Simulation summary

We ran r²SCAN+SOC on YRu in Pm3̄m, #221 and found that its average volume per atom is 19.5 Å^3/atom. We ran r2SCAN on NbAuAg in Cmme, #67 and found that its average volume per atom is 17.5 Å^3/atom. We ran LDA on cinnabar-type HgSe and found that its average volume per atom is 24.2 Å^3/atom. Experimentally, HgSe (F-43m) has a volume of 28.15 Å³/atom (diffraction). We ran AM05 on scheelite LuNbO₄ and found that its average volume per atom is 11.8 Å^3/atom. When Sr₂CN₂BrI in Cm, #8 is calculated with optB86b-vdW, the average volume per atom is 24.9 Å^3/atom. We ran r2SCAN on Mg₄ZnCd₃Al₄ in P4̄3m, #215 and found that its average volume per atom is 21.6 Å^3/atom. We ran LDA on In₅P₃AsSb in Cm, #8 (+2.25% equibiaxial strain in (001)) and found that its average volume per atom is 27.7 Å^3/atom. We ran HSE06 on InGa₅PBi₅ in P3m1, #156 and found that its average volume per atom is 31.0 Å^3/atom. We ran HSE06 on Ti₆In₂O in Fm3̄m, #225 and found that its average volume per atom is 15.9 Å^3/atom. We ran TM on ZrTi₂B₂ in I4/mmm, #139 and found that its average volume per atom is 12.7 Å^3/atom. We ran vdW-DF3-opt2 on Rb2Ag2SeTe in P-6m2 and found that its average volume per atom is 31.6 Å^3/atom. We ran PBEsol on Al₄GeO₈ in C2/m, #12 (uniaxial strain ε = -2% along [100]) and found that its average volume per atom is 9.9 Å^3/atom. When Ag₂InGaTe₄ in I4̄, #82 is calculated with r2SCAN, the average volume per atom is 32.4 Å^3/atom. We ran vdW-DF2 on RhSi₂ in Fm3̄m, #225 and found that its average volume per atom is 16.6 Å^3/atom. When Ca₂CrO₄ in I4/mmm, #139 is calculated with SevenNet-l3i5 (machine-learned potential), the average volume per atom is 12.2 Å^3/atom. When PdPtSn₄ in P4/mmm, #123 is calculated with r²SCAN+SOC, the average volume per atom is 22.7 Å^3/atom. We ran SCAN+rVV10 on ordered Sn₁.₂₅Si₀.₇₅Pb in P3m1, #156 and found that its average volume per atom is 32.2 Å^3/atom. We ran LDA on VFe in Pm3̄m, #221 and found that its average volume per atom is 11.1 Å^3/atom. In experiments on VFe (Pm-3m), the volume is 12.32 Å³/atom (diffraction). When YInCO in P63mc is calculated with PBEsol, the average volume per atom is 15.4 Å^3/atom. We ran PET-MAD-S 1.6 (machine-learned potential) on AgBSe2 in Cc (at 8 GPa) (remark: doubtful) and found that its average volume per atom is 17.1 Å^3/atom. We ran PET-MAD-S 1.6 (machine-learned potential) on ordered Ba₀.₅Sr₀.₅Te in R3m, #160 and found that its average volume per atom is 40.6 Å^3/atom. When BiSbTe2Br2 in Pm is calculated with MACE-MPA-0+D3(BJ) (machine-learned potential), the average volume per atom is 34.2 Å^3/atom. When Rb₄HCl₂Br in P2/m, #10 is calculated with vdW-DF-cx, the average volume per atom is 35.3 Å^3/atom. We ran vdW-DF2 on HfScCu in P4/nmm, #129 and found that its average volume per atom is 20.2 Å^3/atom. We ran PBEsol on YScN₂ in Pmmn, #59 and found that its average volume per atom is 12.7 Å^3/atom. We ran r²SCAN+D3(BJ) on TaTiMoS₆ in P3m1, #156 and found that its average volume per atom is 18.7 Å^3/atom. We ran r2SCAN on YScCu₂O₂S₂ in P4mm, #99 and found that its average volume per atom is 14.4 Å^3/atom. When La₃ZnGa₂ in P4/mmm, #123 is calculated with HSE06, the average volume per atom is 27.0 Å^3/atom. We ran MACE-MPA-0 (machine-learned potential) on ordered AlP₀.₂₅Sb₀.₇₅ in I4̄2m, #121 and found that its average volume per atom is 27.1 Å^3/atom. When SrNb₂S₆ in C2/m, #12 is calculated with SevenNet-0 (machine-learned potential), the average volume per atom is 26.4 Å^3/atom. We ran LDA on Nb4Mo3Pt in Pmmm and found that its average volume per atom is 16.1 Å^3/atom. We ran PBEsol on Ba2ZrNbO6 in Fm-3m (at 4 GPa) and found that its average volume per atom is 13.7 Å^3/atom.